First-principles data

[DFT (r2SCAN)] (130)-oriented Ti6SiN4 surface (Cmcm): E_vac − E_F = 3.51 eV
[DFT (r2SCAN)] (11-20)-oriented Ag6CdF12 surface (R-3): E_vac − E_F = 6.44 eV
[DFT (r2SCAN)] (100)-oriented Sc6Ni2Rh surface (Immm), NM calculation: E_vac − E_F = 2.90 eV
[DFT (r2SCAN)] La2InGe2 (P4/mbm), (110) surface: E_vac − E_F = 3.21 eV
[DFT (r2SCAN)] (331)-oriented Mn3Sn surface (Fm-3m): E_vac − E_F = 4.11 eV
[DFT (r2SCAN)] (01-12)-oriented Sc3Cu2Ga surface (P-3m1): E_vac − E_F = 3.34 eV
[DFT (PBEsol)] (110)-oriented ordered TiIn0.8Al0.2 surface (P4/mmm): E_vac − E_F = 4.15 eV
[DFT (r2SCAN)] ZrInSn (Cmcm), (151) surface: E_vac − E_F = 4.08 eV
[DFT (r2SCAN)] DyZnGa (P63/mmc), (11-24) surface: E_vac − E_F = 3.74 eV
[DFT (r2SCAN)] Ca4Ni2RhC5 (C2/m), (001) surface, no spin: E_vac − E_F = 2.17 eV
[DFT (r2SCAN)] (111)-oriented Mo6ZnSi surface (Pm-3): E_vac − E_F = 4.01 eV
[DFT (r2SCAN)] (01-11)-oriented Sc3CuGa2 surface (P-3m1): E_vac − E_F = 3.43 eV
[DFT (r2SCAN)] Mn2Fe5Al (P4/mmm), (113) surface: E_vac − E_F = 4.50 eV
[DFT (r2SCAN)] FeCuZn (P4/nmm), (103) surface: E_vac − E_F = 4.63 eV
[DFT (r2SCAN)] SrRhZn3 (P4/nmm), (100) surface: E_vac − E_F = 3.66 eV
[DFT (r2SCAN)] CuAsTe (Pbcn), (001) surface: E_vac − E_F = 5.04 eV
[DFT (r2SCAN)] (110)-oriented CsCl-type titanium aluminide surface: E_vac − E_F = 4.54 eV
[DFT (r2SCAN)] ThAlSi2 (P-3m1), (10-13) surface: E_vac − E_F = 3.96 eV
[DFT (r2SCAN)] (301)-oriented ScNi4As2 surface (P4_2/mnm), NM calculation: E_vac − E_F = 4.32 eV
[DFT (r2SCAN)] (110)-oriented cubic perovskite strontium cobaltite surface (Pm-3m): E_vac − E_F = 5.75 eV
[DFT (r2SCAN)] ThRu2Ge2 (I4/mmm), (001) surface: E_vac − E_F = 2.84 eV
[DFT (r2SCAN)] (105)-oriented V4Zn surface (I4/mmm): E_vac − E_F = 4.50 eV
[DFT (r2SCAN)] FeCo (Fd-3m), (111) surface: E_vac − E_F = 4.05 eV
[DFT (r2SCAN)] (21-31)-oriented Ag6SbF12 surface (R-3): E_vac − E_F = 6.48 eV
[DFT (r2SCAN)] (100)-oriented Ti8AlC4 surface (I4/m): E_vac − E_F = 3.76 eV
[DFT (r2SCAN)] Pb (Fm-3m), (111) surface: E_vac − E_F = 3.59 eV [experiment: work function 3.8 eV ((111) face, 78 K, constant-current STS of field emission resonances)]
[DFT (r2SCAN)] (10-10)-oriented TiVGeC surface (P6_3mc): E_vac − E_F = 4.01 eV
[DFT (r2SCAN)] (001)-oriented YFe2Al surface (Pmma): E_vac − E_F = 3.52 eV
[DFT (r2SCAN)] (20-21)-oriented D019 Mn3Ge surface: E_vac − E_F = 4.21 eV
[DFT (r2SCAN)] (10-12)-oriented HfTa2B6 surface (P6/mmm): E_vac − E_F = 4.19 eV
[DFT (r2SCAN)] (0001)-oriented Co3Si surface (P6_3/mmc): E_vac − E_F = 4.95 eV
[DFT (r2SCAN)] (0001)-oriented MnIr2Ga4 surface (R-3m): E_vac − E_F = 4.39 eV